{"formula": "CoNi3", "sg": "I4/mmm, no. 139", "case": "uniaxially strained by +2% along [001]", "xc": "WC", "net spin moment [μ_B/atom]": 0.90, "observed": "unstrained CoNi3 (alloy, Fm-3m): saturation moment per atom 0.9625 μB (magnetic induction)"}
{"formula": "sulfur diiodide (SI2)", "sg": "P42/mnm, no. 136", "xc": "PET-OMat-S+D3(BJ) (machine-learned potential)", "volume [A^3/atom]": 37.5}
{"formula": "matlockite PbFCl", "case": "uniaxial [001] strain of -4.5%, laterally clamped", "xc": "PBEsol", "mean NN distance [Å]": 2.665, "shortest Pb–neighbor distance in the first coordination shell [Å]": 2.497, "distance from lead to the furthest atom in its first coordination sphere [Å]": 2.497}
{"formula": "CaAl2HfO6", "sg": "P4/mmm", "xc": "MACE-MPA-0+D3(BJ) (machine-learned potential)", "remark": "without LO-TO splitting", "highest optical phonon frequency at Γ [1/cm]": 842}